| Formula | Space group | measured | Functional | Remark | Result |
|---|---|---|---|---|---|
| rutile ZnF2 | - | a = 4.703, c = 3.133 Å (tetragonal) | vdW-DF3-opt2 | - | cell parameter a 4.732 Å; cell parameter along the c axis 3.156 Å |
| PtSe2 | P-3m1 | a = 3.732, c = 5.072 Å (CdI2 type) | HSE06+D3 | - | cell parameter a 3.717 Å; cell parameter along the c axis 4.782 Å |
| Ta3N5 | Cmcm | a = 3.893, b = 10.264, c = 10.264 Å (diffraction, on the paper's own axes) | SCAN | - | cell parameter a 3.852 Å; unit-cell parameter b 10.241 Å; cell parameter along the c axis 10.274 Å |
| HgIn2Se4 | I-4 | a = 5.764, c = 11.8 Å | vdW-DF2 | - | cell parameter a 6.162 Å; cell parameter along the c axis 12.089 Å |
| rhombohedral Cs4PbBr6 | - | a = 13.719, c = 17.308 Å (trigonal zero-dimensional halide, powder, 298 K, hexagonal setting, synchrotron XRD) | DFT-HSE06 | - | cell parameter a 13.979 Å; cell parameter along the c axis 17.482 Å |
| Cs2HgCl4 | Pnma | a = 9.82, b = 7.607, c = 13.422 Å (orthorhombic, 300 K, powder XRD, on the paper's own axes) | BEEF-vdW | - | cell parameter a 10.228 Å; unit-cell parameter b 7.863 Å; cell parameter along the c axis 13.884 Å |
| TlGaTe2 | I4/mcm | a = 8.43, c = 6.858 Å (TlSe type, 298 K, X-ray powder diffraction) | OFR2 | - | cell parameter a 8.420 Å; cell parameter along the c axis 6.813 Å |
| zircon-type TmPO4 | - | a = 6.829, c = 5.98 Å (xenotime) | r²SCANh | - | cell parameter a 6.787 Å; cell parameter along the c axis 5.937 Å |
| B1 PbS | - | a = 5.94 Å (cubic) | r²SCAN-L | - | cell parameter a 5.987 Å |
| Tl2CeP2S7 | P21/c | - | DFT-PBE | - | cell parameter a 9.821 Å; unit-cell parameter b 6.782 Å; cell parameter along the c axis 21.583 Å; angle between the a and c axes 110.12 degrees |
| Gd5Si3 | P63/mcm | a = 8.51, c = 6.39 Å (Mn5Si3 type) | PBE+D3 | - | cell parameter a 8.490 Å; cell parameter along the c axis 6.255 Å |
| α-CoI2 | P-3m1 | a = 3.96 Å | r²SCAN+rVV10 | - | cell parameter a 4.013 Å; cell parameter along the c axis 6.579 Å |
| Cu3PS4 | Pmn21 | a = 7.289, b = 6.334, c = 6.083 Å (single crystal, 296 K, single-crystal XRD, on the paper's own axes) | vdW-DF3-opt2 | - | cell parameter a 7.235 Å; unit-cell parameter b 6.303 Å; cell parameter along the c axis 6.058 Å |
| PbCu2O2 | C2/c | a = 8.223, b = 8.289, c = 6.015 Å (diffraction, on the paper's own axes) | DFT-r2SCAN | - | cell parameter a 8.130 Å; unit-cell parameter b 8.335 Å; cell parameter along the c axis 6.022 Å; angle between the a and c axes 132.56 degrees |
| IrSe2 | Pnma | a = 20.94, b = 3.74, c = 5.93 Å (diffraction, on the paper's own axes) | DFT-PBE | - | cell parameter a 21.239 Å; cell parameter along the c axis 6.014 Å |
| claudetite (As2O3) | - | a = 4.546, b = 13.001 Å (X-ray diffraction, on the paper's own axes) | DFT-HSE06 | - | cell parameter a 4.634 Å; unit-cell parameter b 14.199 Å; cell parameter along the c axis 7.020 Å; angle between the a and c axes 127.64 degrees |
| rock-salt MgS | Fm-3m | a = 5.19 Å (NaCl, 298 K) | optB86b-vdW | - | cell parameter a 5.205 Å |
| Fe2Ge3 | P-4c2 | a = 5.585, c = 8.94 Å | BEEF-vdW | - | cell parameter a 5.582 Å; cell parameter along the c axis 9.047 Å |
| YNi2B2C | I4/mmm | a = 3.526 Å (298 K) | rev-vdW-DF2 | - | cell parameter a 3.531 Å; cell parameter along the c axis 10.362 Å |
| L21 Pd2ZrSn | - | a = 6.561 Å (cubic MnCu2Al-type full Heusler, 300 K, powder XRD) | r²SCAN+D3 | - | cell parameter a 6.557 Å |
| Li(H2SeO3)(HSeO3) | Pc | - | RPBE | it relaxed far from the starting structure | cell parameter a 6.053 Å; unit-cell parameter b 10.372 Å; cell parameter along the c axis 8.715 Å; angle between the a and c axes 127.21 degrees |
| tetragonal BaMoO4 | - | a = 5.62, c = 12.82 Å (scheelite, X-ray diffraction) | revPBE+D3 | - | cell parameter a 5.634 Å; cell parameter along the c axis 12.838 Å |
| LiOH | P4/nmm | a = 3.56, c = 4.34 Å (tetragonal) | revPBE | it relaxed far from the starting structure | cell parameter a 3.645 Å; cell parameter along the c axis 5.480 Å |
| benitoite-type BaTiSi3O9 | - | a = 6.6, c = 9.71 Å (benitoite) | rev-vdW-DF2 | - | cell parameter a 6.665 Å; cell parameter along the c axis 9.842 Å |
| corundum-type Rh2O3 | - | a = 5.11, c = 13.82 Å (corundum type) | HSE06+D3 | - | cell parameter a 5.074 Å; cell parameter along the c axis 13.744 Å |
| spinel CdIn2S4 | - | a = 10.797 Å (spinel) | vdW-DF-cx | - | cell parameter a 10.877 Å |
| long-period superstructure ε-Cu3Sn | - | a = 5.521, b = 47.781, c = 4.334 Å (293 K, diffraction, on the paper's own axes) | r²SCANh | - | cell parameter a 5.344 Å; unit-cell parameter b 48.457 Å; cell parameter along the c axis 4.321 Å |
| C16 Zr2Ni | I4/mcm | a = 6.49, c = 5.27 Å (CuAl2 type) | vdW-DF2 | - | cell parameter a 6.612 Å; cell parameter along the c axis 5.383 Å |
| CrB-type YSi | - | a = 4.26, b = 10.53, c = 3.83 Å (orthorhombic Cmcm, 300 K, powder XRD, on the paper's own axes) | r²SCANh | - | cell parameter a 4.284 Å; unit-cell parameter b 10.565 Å; cell parameter along the c axis 3.826 Å |
| antifluorite K2Te | - | a = 8.15 Å (fluorite, X-ray diffraction) | MS2 | - | cell parameter a 8.159 Å |
| BaMgF4 | Cmc21 | a = 4.119, b = 14.476, c = 5.813 Å (100 K, diffraction, on the paper's own axes) | LAK | - | cell parameter a 4.135 Å; unit-cell parameter b 14.400 Å; cell parameter along the c axis 5.835 Å |
| Na2W2O7 | Cmce | a = 7.216, b = 11.899, c = 14.716 Å (diffraction, on the paper's own axes) | revPBE+D3 | D3 may have made this false | cell parameter a 7.267 Å; unit-cell parameter b 12.047 Å; cell parameter along the c axis 14.789 Å |